Simulation summary

fcc Ag by PW91 -> atomic volume 17.8 Å³/atom [lab value: volume = 16.87 Å³/atom (diffraction)]
orthorhombic Ba2CaHf3O9 in #38 by MACE-MPA-0 (machine-learned potential) -> atomic volume 14.6 Å³/atom
monoclinic Pt3Fe in #12 by EAM (force field) -> atomic volume 13.9 Å³/atom [lab value: Pt3Fe (Pm-3m): volume = 14.42 Å³/atom (diffraction)]
alpha-Ti3C2Al by PET-OMat-S (machine-learned potential) -> atomic volume 12.8 Å³/atom